At the HSE06@PBE level, a sheet of CdBr2 shows a conduction band minimum below the vacuum level of 3.61 eV. According to r2SCAN meta-GGA, a (010)-oriented surface of monoclinic In₂GaSb₂As in Cm (4.5 Å thick film) has a conduction band minimum below the vacuum level of 3.74 eV. At the PBE+D3 level, the (100) surface of BeCdSn2P4 in I-4 (5.7 Å film) shows a conduction band minimum below the vacuum level of 3.47 eV. Measurements on ZnSnP2 (chalcopyrite, I-42d) find an electron affinity of 4.25 eV. At the HSE06@PBE level, the (110) surface of chalcopyrite ZnSnP2 in I-42d (6.0 Å film) shows a conduction band minimum below the vacuum level of 4.94 eV. When BN (cubic, F-43m) is measured, the electron affinity is -0.3 eV. According to SCAN, a sheet of hexagonal BN in P-6m2 (5L) has a conduction band minimum below the vacuum level of 1.18 eV. At the DFT (PBE) level, a (11-20) film of ordered Cd₀.₅Hg₀.₅Te (~7 Å thick ({110} of the parent cubic lattice)) shows a conduction band minimum below the vacuum level of 4.11 eV. Measurements on GeS (Pnma) find an electron affinity of 4.11 eV (photoemission ionisation energy minus band gap). According to HSE03, a sheet of α-GeS (3L) has a conduction band minimum below the vacuum level of 3.39 eV. At the HSE06@PBE level, a sheet of monoclinic ordered GaSe₀.₇₅S₀.₂₅ in Cm (2L) (remark: doubtful) shows a conduction band minimum below the vacuum level of 3.41 eV. At the DFT (PBEsol) level, a (11-20)-oriented surface of rhombohedral ordered PbSe₀.₅Te₀.₅ in R-3m (4.4 Å thick film) shows a conduction band minimum below the vacuum level of 3.52 eV. At the DFT (PBEsol) level, a (110)-oriented surface of tetragonal ordered Sc₀.₆Ga₀.₄N in I4/mmm (6.6 Å thick film) shows a conduction band minimum below the vacuum level of 3.15 eV. According to HSE06@PBE, a sheet of monoclinic SiS₂ in P2₁/c (1L) has a conduction band minimum below the vacuum level of 2.81 eV. According to HSE06 hybrid DFT, a sheet of BiSbSe2Te in R3m (2 layers) (remark: doubtful) has a conduction band minimum below the vacuum level of 4.61 eV. According to HSE06@PBE, a (11-20)-oriented surface of trigonal ordered GaP₀.₅As₀.₅ in P3m1 (3.9 Å thick film) has a conduction band minimum below the vacuum level of 3.50 eV. At the HSE06@PBE level, the (001) surface of rock-salt LiCl in Fm-3m (7.7 Å film) shows a conduction band minimum below the vacuum level of 0.97 eV. At the DFT (PBE) level, a sheet of ordered SiAs₀.₅P₀.₅ (remark: doubtful) shows a conduction band minimum below the vacuum level of 3.87 eV. At the PBE0@PBE level, a sheet of orthorhombic Sb₂Te₃ in Pnma (2L) shows a conduction band minimum below the vacuum level of 3.65 eV.